First-principles data

According to PET-OMat-S (machine-learned potential), ZnAg2Ca2 (#12) has a volume of 24.4 Å³/atom.
According to PET-OMat-S (machine-learned potential), ScMn3Rh3P4 (P-6m2) has a volume of 13.3 Å³/atom.
According to r²SCAN, Sc8AsP3Sb4 (#139) has a volume of 22.4 Å³/atom.
At the r2SCAN+rVV10 level, AgRbO2 (#63) (remark: doubtful: it relaxed to a cell whose proportions differ from the given one's by over 8%) shows a volume of 20.2 Å³/atom.
According to r²SCAN, Ga2Se2Te (#109) has a volume of 29.1 Å³/atom. In the lab, Ga2Se2Te (I41md) shows a volume of 28.26 Å³/atom (diffraction).
According to r2SCAN+D3(BJ), In2S2Se (R-3m) has a volume of 23.3 Å³/atom.
At the GGA-PBEsol level, AlCo2Tb2 (#71) shows a volume of 17.3 Å³/atom.
According to HSE, Al4CdSbAs3Se (#6) has a volume of 25.1 Å³/atom.